In the lab, TiC (Fm-3m) shows a volume of 10.13 Å³/atom (diffraction). Within GFN1-xTB (tight binding), rock-salt TiC in Fm-3m is found to have a volume of 10 Å³/atom.
Al6 Ta1 Ti1 in Cmmm was studied in PET-MAD-S 1.6 (machine-learned potential), where its volume equals 16 Å³/atom.
Within LDA, Hf1 Ta2 Te8 Zr1 in P2/m (remark: doubtful: it includes the strain energy of another functional's geometry) is found to have an energy of formation of -0.5 eV/atom.
A two-dimensional structure of gallium monoselenide (uniaxial strain ε$_{xx}$ = -0.5%, x ∥ shortest lattice vector) was studied in PW91, where its ionization energy equals 5.9 eV.
Al4 C2 Sn1 in R3m was studied in PBE, where its volume equals 16 Å³/atom.
Within PET-OMat-S+D3(BJ) (machine-learned potential), Ba2ZrTiO6 in P4/mmm (+2% biaxial strain in the (100) plane) is found to have an energy relative to the unstrained cell of 10.95 meV/atom and a mean in-plane stress, positive in tension of 6.111 GPa.
Within PBEsol, rutile GeO2 in P42/mnm (at 6 GPa) is found to have a change in volume of -2.456 %.
Within PBE+D3(BJ), Re1 S2 Se2 Ta1 in P-6m2 is found to have an energy of formation of -0.7 eV/atom.
ordered Cd$_{0.5}$Zn$_{0.5}$S in R3m was studied in PBEsol, where its energy relative to the P-6m2 structure equals -164.1 meV/atom.
Within LDA, NbWSTe3 in P3m1 (remark: doubtful: it includes the strain energy of another functional's geometry) is found to have an energy of formation of -0.4 eV/atom.
Pb6PAs3 in R-3m was studied in PBEsol, where its volume equals 32 Å³/atom.
Within r2SCAN, Co4 Ga1 Re2 Tl1 in R-3m (at the lattice parameters of Mn$_{2}$Co$_{4}$TlGa) is found to have a net moment of 1.0 μB/atom.